Within LDA, Te substituting for Cl (Te_{Cl}) in cubic cesium hexachlororhenate (space group No. 225) (1 in 24) (remark: doubtful: it includes the strain energy of another functional's geometry) is found to have a substitution energy of 2.83 eV.

Within PBE, rock salt sodium chloride (space group No. 225) is found to have a theoretical band gap of 5.02 eV. In the lab, it shows a band gap of 9.0 eV.

Within LDA, a two-dimensional crystal of 4H-tin disulfide (2 layers) is found to have an electron affinity of 5.82 eV. As measured, SnS2 (P-3m1) has an electron affinity of 4.24 eV.

Within MACE-MPA-0 (machine-learned potential), monoclinic MgGa2SnN4 (space group No. 6) is found to have a volume of 13.1 Å³ per atom.

Within PBE, a (001) slab of galena (lead sulfide) (15.0 Å film) is found to have a surface energy of 0.20 J/m².

Within LDA, a neutral S vacancy (V_{S}) in trigonal In4Se3S (space group No. 156) (32-atom cell, from the pure elements) (remark: doubtful: it includes the strain energy of another functional's geometry) is found to have a defect formation energy of 2.75 eV.

Within PET-OMat-S (machine-learned potential), a two-dimensional crystal of Mo3ReS8 (remark: doubtful) is found to have an energy of formation of -0.80 eV per atom.

Within PBE, the rhombohedral Cd5S3Se2(11-20) surface (space group No. 160) (8.5 Å film) is found to have a theoretical band gap of 1.53 eV.

Within MACE-MPA-0 (machine-learned potential), Si substituting for In (Si_{In}) in monoclinic Sc3InGa2N6 (space group No. 8) (1 in 4) is found to have a substitution energy of -1.00 eV.

Within PBEsol, Sb substituting for Ni (Sb_{Ni}) in tetragonal nickel chromite (1 in 4) is found to have a lattice constant a of 5.949 Å, a lattice constant c of 8.237 Å, a mean distance from the doped site to its 4 nearest neighbours of 2.105 Å and a change in volume per atom of 5.107 %.

Within SCAN, the (100) surface of SnSiO4 (space group P-421m) (9.1 Å film) (remark: doubtful: it includes the strain energy of another functional's geometry) is found to have a surface energy of 1.14 J/m².

Within PET-OMat-S (machine-learned potential), a neutral Ge vacancy (V_{Ge}) in monoclinic Mg2GeSiN4 (space group No. 4) (32-atom cell, from the pure elements) is found to have a defect formation energy of 8.60 eV.

Within HSE06@PBE, the hexagonal zinc telluride(10-10) surface (space group No. 186) (14.8 Å film) is found to have a theoretical smallest direct gap of 2.478 eV. Measurements on ZnTe (P63mc) find a band gap of 2.3 eV (nanostructure, micro-photoluminescence of single nanowires at room temperature).

Within PBE, monoclinic Y4Sc2AlInN8 (space group No. 6) (remark: doubtful) is found to have a mean electron mass of 0.32 electron masses.

Within PBEsol, rhombohedral yttrium orthoaluminate (space group No. 148) is found to have an elastic constant C33 of 276.2 GPa, an elastic constant C44 of 78.17 GPa, a Poisson's ratio (Hill average) of 0.327, a longitudinal speed of sound in a polycrystal of 7.487 km/s, a transverse speed of sound in a polycrystal of 3.800 km/s and an elastic Debye temperature of 566.9 K. As measured, YAlO3 (perovskite structure, Pnma) has a longitudinal speed of sound of 8.12 km/s (polycrystal) and a transverse speed of sound of 4.57 km/s (polycrystal).

the rhombohedral LiMoC2(11-20) surface (space group No. 166) (9.2 Å film) was studied in LDA, where its work function equals 4.87 eV.

Neutral antisite In on the La sublattice (In_{La}) in cubic LaIn3 (space group No. 221) (32-atom cell, La-rich) was studied in PBE, where its defect formation energy equals 3.37 eV.

rhombohedral B8N4As3P (space group No. 160) was studied in PBEsol, where its volume equals 9.4 Å³ per atom.

Within rVV10, a two-dimensional crystal of rhombohedral thallium(I) oxide (space group No. 166) (1 layer) is found to have a mean electron mass of 0.14 electron masses.

trigonal Hf3SSe2Te3 (space group No. 156) was studied in r²SCAN+D3(BJ), where its density of states within about 0.4 eV of the Fermi level equals 0.165 states/eV per atom.

Within PET-MAD-S 1.6 (machine-learned potential), TaNb2Ge6 (space group C222) is found to have a volume of 16.1 Å³ per atom.

Within PBE, Ta substituting for W (Ta_{W}) (site 1 of 3) in tetragonal W3MoO12 (space group No. 75) (1 in 6) (remark: doubtful: it includes the strain energy of another functional's geometry) is found to have a substitution energy of -0.53 eV.

Within PBE, Hf2CO (space group R-3m) is found to have a bulk modulus of 205 GPa.

The (0001) surface of 4H-Ge (space group P63/mmc) (19.7 Å film, hydrogen-capped) was studied in HSE06, where its theoretical band gap equals 0.80 eV.